Computed values

| crystal | symmetry | theory | result | measured |
|---|---|---|---|---|
| fcc Ni | - | LDA | elastic constant C12 210.0 GPa; elastic constant C44 161.7 GPa; largest spin moment on one atom 0.596 μB | C12 151 GPa, C44 123.5 GPa (single crystal, 298 K), ordered moment 0.62 μB (for Ni, neutron scattering) |
| fcc Co | - | PBE | elastic constant C12 175.5 GPa; elastic constant C44 146.9 GPa; largest spin moment on one atom 1.735 μB; Poisson's ratio (Hill average) 0.293; longitudinal speed of sound in a polycrystal 6.316 km/s; transverse speed of sound in a polycrystal 3.416 km/s | C12 160 GPa (298 K), C44 92 GPa (298 K), Poisson's ratio 0.337 (β (fcc), 298 K); Co (P63/mmc): longitudinal speed of sound 5.73 km/s (298 K); Co (cubic close-packed (fcc), nanocrystalline, Fm-3m): ordered moment 1.8 μB (film, 21.6 nm, for Co, 300 K, SQUID magnetometry); Co (hcp, P63/mmc): transverse speed of sound 3037 m/s (polycrystal) |
| bcc Fe | #229 | r²SCAN | elastic constant C12 156.3 GPa; elastic constant C44 99.77 GPa; largest spin moment on one atom 2.692 μB; Poisson's ratio (Hill average) 0.336; longitudinal speed of sound in a polycrystal 5.820 km/s; transverse speed of sound in a polycrystal 2.891 km/s | C12 136 GPa (bcc, single crystal, 298 K), C44 121.9 GPa (measured constants extrapolated to 0 K), ordered moment 2.2 μB (for Fe, neutron scattering), Poisson's ratio 0.29 (polycrystal, 295 K), longitudinal speed of sound 5900 m/s (298 K), transverse speed of sound 3.23 km/s (polycrystal, 293 K) |